Calculated properties

[GGA-PBEsol] scotlandite (lead(II) sulfite), +1% uniaxial strain along [001]: mean atomic volume = 14.5 Å³ per atom [measured: unstrained PbSO3 (P21/m): volume = 14.77 Å³/atom (diffraction)]
[Stillinger-Weber (force field)] Cd3SSe2 [#8], -1.5% uniaxial strain along [001]: E(ε) − E(0) = 1.812 meV/atom, applied uniaxial stress (σ > 0 for tension) = -1.444 GPa
[r2SCAN meta-GGA] hafnium titanium nitride (Hf4TiN5) [#139]: ρ_calc = 12.36 g/cm³, mean nearest-neighbor separation = 2.202 Å, lattice parameter a = 3.156 Å, lattice parameter c = 22.45 Å, ⟨d⟩ from the Ti site to its 6 NNs = 2.229 Å
[HSE06@PBE] Zn2SeTe [#160], +0.5% biaxial strain in the (0001) plane: calculated electronic band gap = 1.41 eV [measured: unstrained ZnSe0.5Te0.5 (alloy, F-43m): band gap = 2.3 eV]
[r2SCAN meta-GGA] Hf2Zr2C3N [#166], +0.5% biaxial strain in the (0001) plane: out-of-plane strain ε⊥ for the (0001) orientation = -0.237 %
[GGA-PBEsol] MgZnO2 [P4mm], +0.75% uniaxial strain along [001]: low-frequency dielectric constant = 16.2
[r2SCAN meta-GGA] Pb2HfZrO6 [I4mm], at 5 GPa: calculated electronic band gap = 2.65 eV
[EAM (force field)] Al-Cu compound AlCu [#187] (remark: doubtful: it relaxed to a cell whose proportions differ from the given one's by over 8%): mean atomic volume = 14.3 Å³ per atom [measured: AlCu (C2/m): volume = 14.03 Å³/atom (diffraction)]
[MACE-MPA-0 (machine-learned potential)] Sn4PbGe5 [R3m]: min. optical phonon freq. at Γ (imag. as negative) = 20.61 cm^-1
[GGA-PBE] lanthanum scandium aluminum oxide (La2ScAl3O9) [#65], at 2 GPa: lattice parameter a = 5.318 Å, unit cell dimension b = 15.88 Å, lattice parameter c = 3.757 Å, ρ_calc = 5.732 g/cm³, mean nearest-neighbor separation = 2.013 Å, shortest bond length from Sc to its first coordination sphere = 2.522 Å
[HSE06@PBE] cesium tin sulfide (Cs4SnS4) [#215]: calculated direct gap Eg,dir = 3.202 eV
[r2SCAN meta-GGA] Sr-Bi compound SrBi [#63]: density of states N(E) averaged over approximately EF ± 0.2 eV = 0.720 states/eV per atom, ⟨vF⟩ = 4.310 10⁵ m/s
[r2SCAN meta-GGA] hafnium diselenide [#14], +2% biaxial strain in the (100) plane (remark: doubtful): relative permittivity εr (electronic contribution, averaged over directions) = 11.27, directionally averaged long-wavelength refractive index = 3.357 [measured: unstrained HfSe2 (CdI2 type, P-3m1): electronic permittivity = 8.05 (in the basal plane, 298 K, infrared reflectance); unstrained HfSe2 (P-3m1): refractive index = 2.84 (at 589 nm, only one index listed)]
[GFN1-xTB (tight binding)] Mo2S3Se [#11], +1.2% biaxial strain in the (001) plane (remark: doubtful: it relaxed to a cell whose proportions differ from the given one's by over 8%): mean atomic volume = 18.9 Å³ per atom
[SevenNet-0 (machine-learned potential)] hcp iron [#194], +1.5% biaxial strain in the (10-10) plane: mean atomic volume = 10.4 Å³ per atom [measured: unstrained Fe (Im-3m): volume = 11.78 Å³/atom (298 K, diffraction)]
[GGA-PBE] niobium titanium carbide (NbTiC2) [#166]: mean atomic volume = 10.7 Å³ per atom